Calculated properties

Within r2SCAN+U, CrGeNbO₆ (space group P4₂nm) is found to have a calculated smallest direct band-gap energy Eg,dir of 2.22 eV.
CsMnCrSe₂ (space group P4₂/mmc) was studied in r2SCAN, where its V/N equals 26.5 Å3/atom.
Within r2SCAN+rVV10, ClF3 (space group P-1) is found to have a crystal density of 2.71 g/cm³, a ΔE vs. competing phases of 10 meV/atom and an energy of cohesion of 1.72 eV atom⁻¹. In the lab, ClF3 (solid, Pnma) shows a density of 2.53 g/cm³ (153 K).
Within HSE06, PtS₂Br₆ (space group P-1) is found to have a calculated band gap of 2.27 eV.
rock-salt LaS was studied in PBE, where its compression modulus equals 81 GPa. Experiment gives LaS (Fm-3m) a bulk modulus of 83 GPa (fcc).
Within PBE, Cs₃CrO₄F (space group I4/mcm) is found to have a crystal density of 4.24 g/cm³, a ΔE vs. competing phases of 1 meV/atom and an energy of cohesion of 4.40 eV atom⁻¹.
ThCr2Si2-type SrCo₂P₂ (space group I4/mmm) was studied in PBE, where its crystal density equals 5.34 g/cm³, its ΔE vs. competing phases equals -73 meV/atom, its energy of cohesion equals 4.57 eV atom⁻¹ and its total density of states (TDOS) at EF equals 0.62 per eV per atom.
HgPt₂I₆ (space group P2₁/c) was studied in r2SCAN+rVV10, where its crystal density equals 6.98 g/cm³ and its energy of cohesion equals 2.59 eV atom⁻¹.
Within an optimally tuned hybrid with spin-orbit coupling, Sr(IO₃)₂ (space group P-3) is found to have a calculated band gap of 6.10 eV.
β-IrSn₄ was studied in r2SCAN, where its V/N equals 23.2 Å3/atom. Experiment gives it a volume of 22.66 Å³/atom (diffraction).
Li2CuO2 (space group P-1) was studied in r2SCAN, where its E_f equals -1.46 eV atom⁻¹. As measured, Li2CuO2 (Immm) has a formation enthalpy of -780.6 kJ/mol (powder, 298 K, HCl solution calorimetry at room temperature).
ZnMn₃Se₄ (space group Pmn2₁) was studied in r2SCAN, where its largest atomic magnetic moment equals 4.30 μB, its magnetisation μ0M equals 0.00 T and its ferromagnetic stabilization energy relative to the lowest competing magnetic order equals -92 meV per magnetic atom.